Computed values

orthorhombic B4N3Sb (Pmm2) was studied in PBE+D3(BJ), where its volume equals 13.5 A^3/atom.
Experiment gives TiO2 (P42/mnm) a volume of 10.38 Å³/atom (diffraction). Within revPBE, orthorhombic TiO2 (C2221) is found to have a volume of 24.9 A^3/atom.